Computed values

MgSi₄Y₂Zn₃ [Fmmm] was studied in HSE12, where its density of states within about 0.4 eV of the Fermi energy equals 0.216 states/eV per atom and its highest zone-center phonon frequency of the computed cell equals 496.9 1/cm. Within r²SCAN, Cu₃O₅Sr₂ [Cmmm] is found to have a density of states within about 0.2 eV of the Fermi energy of 0.310 states/eV per atom. In3GaN4 [R-3m] was studied in AM05 (remark: doubtful: it includes the strain energy of another functional's geometry), where its ΔHf equals 0.06 eV per atom. Within PET-OMat-S (machine-learned potential), rutile-type ZrO2 [P42/mnm] (at 6 GPa) is found to have a volume per atom of 12.7 A^3/atom. Measurements on ZrO2 (P21/c) at ambient pressure find a volume of 11.73 Å³/atom (298 K, diffraction).